DFT results

At the r2SCAN meta-GGA level, Bi2Mg2Ca [No. 164] (+3% uniaxial strain along [0001], other dimensions held) (remark: without LO-TO splitting) shows a highest optical phonon frequency at Γ of 232 1/cm.
At the GFN1-xTB (tight binding) level, In4SbP3 [P-43m] (remark: without LO-TO splitting) shows a highest optical phonon frequency at Γ of 326 1/cm.
According to DFT (PBEsol), BaSrSnTiO6 [F-43m] (at 5 GPa) (remark: without LO-TO splitting) has a highest optical phonon frequency at Γ of 816 1/cm.
According to PET-OMat-S (machine-learned potential), TiWAl4 [F222] (remark: without LO-TO splitting) has a highest optical phonon frequency at Γ of 375 1/cm.
According to DFT (PBEsol), ordered In0.5Ga0.5As [No. 156] (remark: without LO-TO splitting) has a highest optical phonon frequency at Γ of 244 1/cm.
According to DFT (PBEsol), NaKGeF6 [No. 216] (remark: without LO-TO splitting) has a highest optical phonon frequency at Γ of 606 1/cm.
In experiments on In3SbP2 (alloy, F-43m), the highest zone-centre phonon is 295 cm⁻¹ (film, room-temperature Raman scattering). At the DFT (PBE) level, In3SbP2 [No. 119] (remark: without LO-TO splitting) shows a highest optical phonon frequency at Γ of 286 1/cm.
According to PET-OMat-S (machine-learned potential), TaZr2TiSi4 [No. 25] (remark: without LO-TO splitting) has a highest optical phonon frequency at Γ of 387 1/cm.
At the PET-OMAD-S (machine-learned potential) level, InIrLi2 [No. 216] (remark: without LO-TO splitting) shows a highest optical phonon frequency at Γ of 385 1/cm.
According to MACE-MPA-0 (machine-learned potential), AlInO3 [No. 160] (-2.25% biaxial strain in the (10-10) plane) (remark: without LO-TO splitting) has a highest optical phonon frequency at Γ of 654 1/cm.
According to PBE+D3(BJ), AlPS2Te2 [No. 5] (-1.5% biaxial strain in the (001) plane) (remark: without LO-TO splitting) has a highest optical phonon frequency at Γ of 509 1/cm.
Experimentally, Si0.5Ge0.5 (diamond-type random alloy, Fd-3m) has a highest zone-centre phonon of 490 cm⁻¹ (film, 300 K, Raman scattering). At the GFN1-xTB (tight binding) level, zinc-blende Si0.5Ge0.5 (remark: without LO-TO splitting) shows a highest optical phonon frequency at Γ of 332 1/cm.
According to MACE-MPA-0 (machine-learned potential), Ti2NbVN4 [R3m] (remark: without LO-TO splitting) has a highest optical phonon frequency at Γ of 554 1/cm.
At the PET-OMat-S (machine-learned potential) level, C15 Pd2Ca (remark: without LO-TO splitting) shows a highest optical phonon frequency at Γ of 238 1/cm.
At the DFT (PBEsol) level, GaAlCO [No. 160] (at 20 GPa) (remark: without LO-TO splitting) shows a highest optical phonon frequency at Γ of 783 1/cm.
At the DFT (PBEsol) level, a sheet of InS (remark: without LO-TO splitting) shows a highest optical phonon frequency at Γ of 291 1/cm.
At the PET-OMAD-S (machine-learned potential) level, Hf2TiC3 [P-3m1] (remark: without LO-TO splitting) shows a highest optical phonon frequency at Γ of 668 1/cm.
At the DFT (PBE) level, PdSr2O3 [No. 71] (-0.75% biaxial strain in the (100) plane) (remark: without LO-TO splitting) shows a highest optical phonon frequency at Γ of 625 1/cm.
Experimentally, InP (F-43m) has a highest zone-centre phonon of 304 cm⁻¹ (at room temperature, by Raman scattering, on a single crystal). According to PBEsol+D3(BJ), InP (remark: without LO-TO splitting) has a highest optical phonon frequency at Γ of 309 1/cm.
According to PET-MAD-S 1.6 (machine-learned potential), Pb7Pt4Sb [No. 146] (remark: without LO-TO splitting) has a highest optical phonon frequency at Γ of 155 1/cm.
At the DFT (PBEsol) level, TiSiC2 [P3m1] (remark: without LO-TO splitting) shows a highest optical phonon frequency at Γ of 720 1/cm.
According to SevenNet-l3i5 (machine-learned potential), TiSnPb2O6 [No. 160] (remark: without LO-TO splitting) has a highest optical phonon frequency at Γ of 736 1/cm.
At the GFN1-xTB (tight binding) level, W3NbS3Se5 [No. 6] (remark: without LO-TO splitting) shows a highest optical phonon frequency at Γ of 402 1/cm.
According to EAM (force field), Al9Ta2Ti [No. 69] (+0.5% biaxial strain in the (001) plane) (remark: without LO-TO splitting) has a highest optical phonon frequency at Γ of 299 1/cm.